Computed values

r2SCAN run on Li2IBr [P4/mmm] finished: bulk modulus = 24 GPa
LDA run on FeMn2Sb [F-43m] (remark: doubtful) finished: density of states within about 0.2 eV of the Fermi level = 0.911 states/eV per atom, mean Fermi velocity = 1.480 10⁵ m/s, spin polarisation near the Fermi level = 92.59 %, largest spin moment on one atom = 2.629 μB
MACE-MPA-0 (machine-learned potential) run on TaHfCSi [P4/mmm] finished: bulk modulus = 187 GPa
PBE run on ZnWO4 (zinc tungstate) [P2/c] finished: volume = 11.4 Å³/atom; vs expt.: volume 11.07 Å³/atom (293 K, diffraction)
r2SCAN run on GaCu2ScO4 [P-3m1], pressure: 12 GPa finished: mean electron mass = 0.51 m_e
PBE run on InAg2Au [Fm-3m] finished: energy of formation = -0.05 eV/atom
LDA run on InTlTe3 [R3m] finished: energy of formation = -0.17 eV/atom
PBEsol run on ordered In0.2Ga0.4Al0.4N [R3m], under biaxial strain of -0.8% in the (11-20) plane finished: hole mass (harmonic mean over directions) = 0.639 m_e, energy relative to the unstrained cell = 1.901 meV/atom, mean in-plane stress, positive in tension = -3.104 GPa
rigid-ion Morse (force field) run on cuprite cuprous oxide finished: elastic constant C11 = 105.8 GPa, elastic constant C12 = 114.0 GPa, elastic constant C44 = 19.63 GPa; vs expt.: C11 126.1 GPa (cuprite, 293 K), C12 108.6 GPa (cuprite, 293 K), C44 12.1 GPa (pulse-echo)
GFN1-xTB (tight binding) run on ordered MoS0.5Se1.5 [P3m1] (remark: doubtful: it relaxed to a cell whose proportions differ from the given one's by over 8%) finished: calculated band gap = 0.80 eV
PBE run on ordered Hf0.25Ti0.75O2 [Cm], under biaxial strain of -0.5% in the (100) plane finished: energy relative to the unstrained cell = 0.598 meV/atom, mean in-plane stress, positive in tension = -1.294 GPa
PBE run on BaTiO3 (barium titanate) [Pm-3m], constrained to the SrTiO3 lattice (remark: without LO-TO splitting) finished: top optical phonon = 497 cm-1; vs expt.: unstrained BaTiO3 (P4mm): highest zone-centre phonon 515 cm⁻¹ (single crystal, Raman)
SCAN run on Cr2Nb2CN [P4mm] finished: density of states within about 0.2 eV of the Fermi level = 0.401 states/eV per atom
PBE run on InScZnO4 [R3m], -1.6% biaxial strain in the (11-20) plane (remark: doubtful) finished: hole mass (harmonic mean over directions) = 2.014 m_e
LAK run on Pd2PSb2I [P21] (remark: doubtful: it includes the strain energy of another functional's geometry) finished: energy of formation = -0.12 eV/atom
PBE+D3(BJ) run on ordered InTe0.5Se0.25S0.25 [P3m1] finished: lattice constant a = 4.143 Å, lattice constant c = 17.00 Å, density = 5.425 g/cm³, mean distance to the nearest neighbour = 2.727 Å, shortest distance from S to its first shell of neighbours = 2.606 Å, longest distance from S to its first shell of neighbours = 2.606 Å
PET-OMat-S (machine-learned potential) run on RuCuBaYO5 [P4mm], under biaxial strain of +0.8% in the (001) plane finished: energy relative to the unstrained cell = 1.945 meV/atom, mean in-plane stress, positive in tension = 2.898 GPa
PET-OMAD-S (machine-learned potential) run on SrAg2Si2 [I4/mmm], +1% biaxial strain in the (001) plane (remark: without LO-TO splitting) finished: top optical phonon = 414 cm-1
PBEsol run on HfTiCN [P4/mmm], under biaxial strain of +2% in the (001) plane finished: lattice constant a = 3.169 Å, lattice constant c = 4.420 Å, density = 9.442 g/cm³, mean distance to the nearest neighbour = 2.210 Å, shortest distance from C to its first shell of neighbours = 2.210 Å, longest distance from C to its first shell of neighbours = 2.241 Å
PBE+D3 run on In2PSb [R3m] (remark: without LO-TO splitting) finished: top optical phonon = 289 cm-1
PBEsol run on VNbTiHfN4 [P2/m] finished: mean distance from the V site to its 6 nearest neighbours = 2.156 Å
MACE-MPA-0 (machine-learned potential) run on Be2Ge [Fm-3m] (remark: without LO-TO splitting) finished: top optical phonon = 405 cm-1
LDA run on VNiAs2 [Pmn21], +1.6% [100] uniaxial strain finished: density of states within about 0.2 eV of the Fermi level = 0.952 states/eV per atom, spin polarisation near the Fermi level = -1.32 %, largest spin moment on one atom = 0.059 μB
PBE run on face-centered tetragonal indium finished: volume = 27.5 Å³/atom; vs expt.: volume 26.14 Å³/atom (diffraction)